First-principles data

## Ti2GaN MAX phase
r²SCANh results
lattice constant a: 2.985 Å
lattice constant c: 13.261 Å
measured: a = 3.004 Å (hexagonal)

## Ba5In4Te4S7 in Imm2, #44, r2SCAN+rVV10 optimized structure
HISS results
calculated least direct gap: 2.39 eV
measured: band gap 2.13 eV (optical absorption edge)

## orthorhombic LaGaO3 in Pnma
vdW-DF2, under hydrostatic pressure results
bulk modulus: 133 GPa
measured: bulk modulus 172 GPa (isothermal equation of state from diffraction to 2.2 GPa)

## BaMn2Sb2 in I4/mmm, #139
MS2 results
spin moment of Mn: 3.98 μB
measured: ordered moment 3.83 μB (for Mn, at 6 K, by neutron diffraction, on a single crystal)

## Na2SrGeS4 in R3c, #161
r²SCAN+D3 results
volume: 22.8 Å³ per atom
measured: volume 23.15 Å³/atom (296 K, diffraction)

## RbAg2SbS4 in P3221, #154
r2SCAN meta-GGA results
calculated band gap: 1.03 eV

## sodium iodide in Fm-3m, #225
PET-OMAD, harmonic, on a structure that the potential relaxed and DFT didn't results
TO phonon at Γ: 114 cm⁻¹
measured: zone-centre TO phonon 117 cm⁻¹ (infrared reflectivity oscillator fit)

## C14 Laves phase NbFe2
revTPSS results
formation energy: -0.14 eV per atom
measured: formation enthalpy -40.8 kJ/mol (C14 Laves (MgZn2 type), drop solution calorimetry)

## calcium tantalum oxynitride in Pmc21, #26
revTPSS results
formation energy: -2.42 eV per atom

## wolframite-type magnesium wolframate
PBEsol, at 300 K with vibrations, on the crystal relaxed again in that results
volume: 11.1 Å³ per atom
measured: volume 10.98 Å³/atom (diffraction)

## ZnSeO3 in Pbca
DFT (PBE) results
volume: 14.5 Å³ per atom
measured: volume 13.40 Å³/atom (diffraction)

## La4Cu6MnS10 in P-1, #2
r2SCAN meta-GGA results
cohesive energy: 4.85 eV per atom

## orthorhombic SiS2 in Ibam
r²SCAN+D4 results
formation energy: -0.75 eV per atom
measured: formation enthalpy -250.6 kJ/mol, or -0.8658 eV/atom (298 K)

## strontium gallate in P21/c, #14
BLYP results
electronic permittivity: 3.35

## zincblende zinc monosulfide in F-43m, #216
DFT (PBE) results
TO phonon at Γ: 260 cm⁻¹
measured: zone-centre TO phonon 273 cm⁻¹ (zincblende, k = 0)

## KV2O4(IO3)3 in Ima2, #46
r²SCAN+D3 results
volume: 14.7 Å³ per atom
measured: volume 15.30 Å³/atom (293 K, diffraction)